Computed values

| Formula | Symmetry | Theory | Volume [Å³ per atom] | experimental value |
|---|---|---|---|---|
| body-centered tetragonal tin | I4/mmm | DFT-r2SCAN | 27.1 | volume = 29.51 Å³/atom (diffraction) |
| Hf<sub>2</sub>GeSiO<sub>8</sub> | I-4 | DFT-PBE | 10.3 | - |
| cesium selenide | Pnma | DFT-r2SCAN | 44.9 | - |
| PtNiGeSi | Pmn2<sub>1</sub> | SevenNet-0 (machine-learned potential) | 14.5 | - |
| YSc4GaN6 | C2 | MACE-MPA-0 (machine-learned potential) | 11.8 | - |
| AlGa<sub>3</sub>N<sub>4</sub> | Cm | GFN1-xTB (tight binding) | 12.8 | - |
| GaAl<sub>2</sub>PAs<sub>2</sub> | Cm | DFT-PBEsol | 21.9 | - |
| GaAl<sub>4</sub>PAs<sub>4</sub> | R3m | DFT-r2SCAN | 22.4 | - |
| IrIn<sub>2</sub> | Fddd | DFT-PBE | 20.5 | - |
| In<sub>2</sub>AlBP<sub>4</sub> | Cm | PET-MAD-S 1.6+D3(BJ) (machine-learned potential) | 20.3 | - |
| PdAl | P213 | DFT-PBE | 14.7 | - |
| WMo<sub>2</sub>S<sub>6</sub> | Cm | PBE+D3(BJ) | 17.2 | - |